Crystal & Space group & System & Method & Remark & Result & measured \\
\hline
Zr2TiSe6 & C2/m, No. 12 & tantalum-on-zirconium substitution (TaZr), sublattice concentration 1/6 & r2SCAN+D3(BJ) & - & density of states within about 0.4 eV of the Fermi energy 0.310 states/eV per atom & - \\
Ga2NP & P3m1 & Si substituting for Ga (next to 1 N), 25% Si & SCAN & doubtful & density of states within about 0.4 eV of the Fermi energy 0.174 states/eV per atom & - \\
TiMoN2 & P-6m2, No. 187 & at a (0001) biaxial strain of +0.8% & PBE & - & density of states within about 0.4 eV of the Fermi energy 0.354 states/eV per atom & - \\
Si4Ge3C & P-43m, No. 215 & - & PW91 & - & density of states within about 0.4 eV of the Fermi energy 0.092 states/eV per atom & - \\
A15 Nb3Ga & - & aluminum-on-gallium substitution (AlGa), x_Al = 25% & optB88-vdW & - & density of states within about 0.4 eV of the Fermi energy 1.264 states/eV per atom & - \\
TaVNb4N6 & P-62m & - & revPBE & - & density of states within about 0.4 eV of the Fermi energy 0.131 states/eV per atom & - \\
TaNb2P3 & P-6m2, No. 187 & vanadium-on-niobium substitution, sublattice concentration 1/8 & r2SCAN & - & density of states within about 0.4 eV of the Fermi energy 0.250 states/eV per atom & - \\
TiAl3 & Cmmm & - & r2SCAN & - & density of states within about 0.4 eV of the Fermi energy 0.512 states/eV per atom & - \\
bcc V & - & - & WC & - & density of states within about 0.4 eV of the Fermi energy 1.574 states/eV per atom; isotropically averaged Drude plasma energy 8.447 eV; directionally averaged resistivity–mean free path product 3.355 10⁻¹⁶ Ω m² & plasma energy = 4.9 eV (295 K, Drude fit) \\
cuprostibite (Cu2Sb) & - & lead-on-antimony substitution (PbSb), x_Pb = 25% & r2SCAN & - & density of states within about 0.4 eV of the Fermi energy 0.296 states/eV per atom & - \\
Co2NiSi6 & P-3m1, No. 164 & manganese-on-cobalt substitution (MnCo), x_Mn = 25% & PBE & - & density of states within about 0.4 eV of the Fermi energy 0.324 states/eV per atom; spin polarization P close to the Fermi level -10.73 %; maximum local spin moment 1.351 μ_B & - \\
CsCl-type AlRh & - & zinc-on-aluminum substitution (ZnAl), sublattice concentration 1/16 & MS2 & doubtful & density of states within about 0.4 eV of the Fermi energy 0.223 states/eV per atom & - \\
MnNiGe & P63/mmc, No. 194 & aluminum-on-germanium substitution (AlGe), (0001) biaxial strain ε_∥ = -2% (ordered-cell indexing), 8.33% Al & PBE & - & density of states within about 0.4 eV of the Fermi energy 0.671 states/eV per atom; spin polarization P close to the Fermi level -17.84 %; total spin magnetic moment of the cell 33.08 μ_B; maximum local spin moment 2.767 μ_B & - \\
TaNbCN & Pmm2, No. 25 & neutral oxygen interstitial (O(i)), 32 atoms/cell & r2SCAN+D3(BJ) & - & density of states within about 0.4 eV of the Fermi energy 0.426 states/eV per atom & - \\
ordered Rh2Sb0.5As0.5 & R-3m, No. 166 & phosphorus-on-arsenic substitution (PAs), x_P = 25% & PBE & - & density of states within about 0.4 eV of the Fermi energy 0.415 states/eV per atom & - \\
Te & P4/mmm, No. 123 & - & PBE & - & density of states within about 0.4 eV of the Fermi energy 0.572 states/eV per atom & - \\